Formula & Symmetry & System & Method & Remark & top zone-centre optical mode [cm-1] & observed \\
\hline
rocksalt InN & Fm$\bar{3}$m & +0.75% biaxial strain in the (001) plane & SevenNet-0 (machine-learned potential) & without LO-TO splitting & 307 & InN (F-43m): highest zone-centre phonon 457 cm⁻¹ (film, Raman scattering) \\
wurtzite BP & - & at 10 GPa & GFN1-xTB (tight binding) & without LO-TO splitting & 837 & BP (zinc blende, F-43m) at ambient pressure: highest zone-centre phonon 794 cm⁻¹ (300 K, Raman scattering) \\
H$_{4}$MgZnO$_{4}$ & C2/m & - & PBE+D3(BJ) & without LO-TO splitting & 3729 & - \\
Ti$_{2}$SnO$_{6}$ & C222 & - & SevenNet-0 (machine-learned potential) & without LO-TO splitting & 930 & - \\
γ-GaSe & R3m & +1.2% biaxial strain in the (0001) plane & DFT (LDA) & without LO-TO splitting & 312 & unstrained GaSe (γ, R3m): highest zone-centre phonon 307.4 cm⁻¹ (single crystal, 298 K, A1 mode, Raman scattering) \\
MoSnS$_{4}$ & P$\bar{6}$m2 & +0.75% biaxial strain in the (0001) plane & DFT (LDA) & without LO-TO splitting & 423 & - \\
Al$_{2}$YLaO$_{6}$ & R32 & +1.2% biaxial strain in the (0001) plane & DFT (PBEsol) & without LO-TO splitting & 731 & - \\
Ti$_{2}$NiCoO$_{6}$ & R3 & - & MACE-MPA-0 (machine-learned potential) & without LO-TO splitting & 673 & - \\
Sb$_{2}$Se$_{2}$Te & R$\bar{3}$m & - & PET-OMat-S+D3(BJ) (machine-learned potential) & without LO-TO splitting & 181 & - \\
AuTlTe2 & I-4m2 & -2.25% biaxial strain in the (001) plane & PBEsol+D4 & without LO-TO splitting & 145 & - \\
SnGe$_{10}$Si & Pm & - & GFN1-xTB (tight binding) & without LO-TO splitting & 318 & - \\
GaN & - & -1% biaxial strain in the (0001) plane & DFT (r2SCAN) & without LO-TO splitting & 706 & unstrained GaN (P63mc): highest zone-centre phonon 692 cm⁻¹ (300 K, inelastic x-ray scattering) \\